DFT results

At the r2SCAN, for one domain at 0 K level, the gallium aluminum oxide GaAlO3 (space group Cc) shows a magnitude of the longitudinal piezoelectric coefficient d33 along c of 1.6 pC/N.

At the r2SCAN+rVV10, for the best-conducting or the mean polarisation level, the lithium hydride Li2H (space group Pbcn) shows a ħω_p of the lowest plasmon (most conductive polarisation or polarisation average) of 2.34 eV.

According to HSE06 hybrid DFT, CsAsCl2F2 (space group Cmcm) has a V/N of 35.4 Å³/atom.

According to HSE06 hybrid DFT, alpha-Li3CrF6 has a maximum atomic magnetic moment μ_max of 2.41 μB, a volume magnetization μ0M of 0.00 T and a min(E_non-FM) − EFM of 0.0 meV per magnetic atom.

According to rev-vdW-DF2, MgAs2Br2 (space group R-3m) has a V/N of 26.6 Å³/atom.

According to r2SCAN meta-GGA, the yttrium bismuth sulfide YBi6S4 (space group R-3m) has a volumetric mass density of 7.28 g/cc, an E_compound − E_competing phases of 149 meV/atom, an atomization energy per atom of 3.25 eV per atom and a density of states at the Fermi level of 0.44 per eV per atom.

According to r2SCANh, BaSrZr2SeS5 (space group P21/m) has a calculated min. direct gap of 1.16 eV, a calculated fundamental gap including spin–orbit effects of 1.14 eV, a volumetric mass density of 4.39 g/cc and an E_compound − E_competing phases of 4 meV/atom.

At the r2SCAN+rVV10 level, Sb(BO3)(TeO3) (space group P-1) shows a total magnetic moment per atom of 0.00 μB per atom.

At the r2SCAN meta-GGA level, Ti4ZnSi2B4 (space group Cmmm) shows a ΔEf of -0.67 eV per atom.

According to HSE06 hybrid DFT, ZnAl2Te4 (zinc aluminum telluride) (space group P-42c) has a calculated min. direct gap of 2.37 eV, a volumetric mass density of 4.81 g/cc and an E_compound − E_competing phases of -6 meV/atom. Experimentally, ZnAl2Te4 (defect chalcopyrite, I-4) has a density of 4.95 g/cm³ (structure assignment uncertain).

At the Boltzmann equation in r2SCAN level, the magnesium beryllium telluride MgBe25Te26 (space group P3) (temperature: 300) shows an average relative linewidth ⟨Γ/ω⟩ at 300 K from the r2SCAN phonon Boltzmann equation of 0.30 %.

According to AMSET without the carriers' screening of phonons (r2SCAN's bands fitted to HSE06's, with spin-orbit coupling), the strontium arsenide Sr3As4 (space group Fdd2) (temperature: 600, bands: hse06, carriers: electrons, doping: 19) has an electron mobility at 600 K (AMSET) of 19 cm²/(V s), an electron mobility μe at 600 K along the second-highest-mobility axis (AMSET) of 19 cm²/(V s), a ratio of POP to total scattering rate for electrons in the pristine crystal at T = 600 K of 97 %, an intrinsic electron–polar-phonon scattering rate at 600 K of 157.5 per ps, a μn from AMSET at 600 K and 10¹⁹ electrons/cm³ of 17 cm²/(V s) and an electrical conductivity at an electron concentration of 10¹⁹ cm⁻³ and 600 K (AMSET) of 26 S/cm.

According to r2SCAN, static, by perturbation theory, NH6AsO4 (space group I-42d) has a largest zero-frequency second-harmonic coefficient d for co-polarized fields of 0.81 pm/V and a powder-averaged static SHG coefficient of 0.59 pm/V.

According to r2SCAN+rVV10, the bismuth antimonide Bi2Sb (space group I4/mmm) has a V/N of 33.7 Å³/atom.

At the r2SCAN+rVV10 level, the (001) surface plane of thallium yttrium selenide TlYSe4 (space group I4/mcm) shows an ionization potential (IP) of 3.64 eV.

According to phonons alone in PBEsol, at 300 K, intermetallic Mg6Pd3Sn (space group P4/mmm) has an electron λ_mfp(300 K) of 12.3 nm.

At the r2SCAN meta-GGA level, Co5Ir (space group P-62m) shows a shear modulus of 101 GPa and a Young's modulus of elasticity of 266 GPa.

According to AMSET without the carriers' screening of phonons (r2SCAN's bands fitted to HSE06's, with spin-orbit coupling), the strontium zinc antimonide SrZn2Sb2 (space group Pnma) (temperature: 300, bands: hse06, carriers: holes, doping: 19) has a μh (AMSET, 300 K) of 80 cm²/(V s), a second-best-axis μp at 300 K computed with AMSET of 61 cm²/(V s), a Fröhlich scattering fraction for holes in the impurity-free crystal at 300 K of 94 %, an inverse hole lifetime due to polar phonons in the impurity-free crystal at 300 K of 48.3 per ps, a hole mobility at p = 10¹⁹ cm⁻³ and 300 K (AMSET) of 58 cm²/(V s) and an AMSET electrical conductivity at 300 K for a hole concentration of 10¹⁹ cm⁻³ of 92 S/cm. Experiment gives SrZn2Sb2 (P-3m1) a hole mobility of 95 cm²/(V s) (polycrystal, 1.5e+19 carriers per cm³, 300 K, Hall mobility, van der Pauw Hall effect).

According to HSE06 hybrid DFT, the indium rhodium sulfide InRhS3 (space group R3c) has a calculated electronic band gap of 1.11 eV.

At the r2SCAN meta-GGA level, intermetallic MnCoAl2 (space group P4/mmm) shows a maximum atomic magnetic moment μ_max of 2.89 μB, a volume magnetization μ0M of 0.60 T, an absolute DOS spin polarization at EF of 10 % and a min(E_non-FM) − EFM of 58 meV per magnetic atom.

At the Boltzmann equation in PET-MAD, on a structure that the potential relaxed and DFT didn't level, AlVO4 (aluminum vanadate) (space group Cmcm) (temperature: 300) shows a directionally averaged lattice contribution to the thermal conductivity at 300 K (MLFF + BTE) of 21.99 W/mK, a lattice contribution to the thermal conductivity at 300 K, maximum over all directions (Boltzmann transport, machine-learnt potential) of 25.29 W/mK, a MLIP-BTE phonon thermal conductivity at 300 K, minimised over all directions of 18.70 W/mK, an anisotropy factor κ_lat(max)/κ_lat(min) at T = 300 K from the BTE with MLIP force constants of 1.35, a κL,avg (300 K, isotopically pure, BTE, MLIP) of 22.02 W/mK and an avg. phonon linewidth/frequency (300 K, BTE, ML potential) of 0.95 %.

At the Boltzmann equation in r2SCAN+U level, PbCu6O8 (space group Fm-3m) (temperature: 300, grain: 50) (remark: without scattering by spins) shows an orientation-averaged phonon thermal conductivity at T = 300 K from r²SCAN+U Boltzmann transport calculations of 15.59 W/mK, a lattice thermal conductivity along the least conductive direction at 300 K (BTE, r2SCAN+U) of 15.59 W/mK, a ratio of κph along the most conductive direction to that along the least conductive (300 K, Boltzmann equation, r²SCAN+U) of 1.00 and an average lattice thermal conductivity at 300 K for a grain size of 50 nm (r2SCAN+U) of 5.9 W/mK.

At the r2SCAN meta-GGA level, intermetallic VPd3 (space group P63/mmc) shows a maximum atomic magnetic moment μ_max of 1.70 μB, a volume magnetization μ0M of 0.00 T, an absolute DOS spin polarization at EF of 0.00 % and a min(E_non-FM) − EFM of -58 meV per magnetic atom.

At the HSE06 hybrid DFT level, GeSeS (space group I212121) shows a calculated electronic band gap of 2.72 eV.

At the r2SCAN meta-GGA level, the titanium iridium zinc oxide Ti3Ir2ZnO (space group Fd-3m) shows a volumetric mass density of 10.81 g/cc, an E_compound − E_competing phases of 35 meV/atom, an atomization energy per atom of 5.99 eV per atom and a density of states at the Fermi level of 0.57 per eV per atom.

At the r2SCAN meta-GGA level, the (110) surface plane of iron cobalt boride Fe5CoB2 (space group I-4m2) shows a specific surface energy of 2.57 J/m².

According to r2SCAN+rVV10, rock-salt YTe (space group Fm-3m) has a shear modulus of 27 GPa and a Young's modulus of elasticity of 71 GPa.

According to r2SCAN meta-GGA, intermetallic TbReCo (space group Cmcm) has a K0 of 144 GPa.

At the r2SCAN+U level, the barium lanthanum molybdenum oxide Ba2LaMoO6 (space group C2/m) shows a ΔEf of -2.99 eV per atom.

According to r2SCAN meta-GGA, Tl3Sc3Te2Se4 (space group C2/m) has a ΔEf of -1.32 eV per atom.

At the r2SCAN meta-GGA level, the rubidium rhenium oxide Rb4Re2O9 (space group C2) shows a V/N of 19.0 Å³/atom.

At the r2SCAN meta-GGA level, intermetallic LaMg3Pd2 (11-21) (space group P6/mmm) shows a specific surface energy of 0.93 J/m².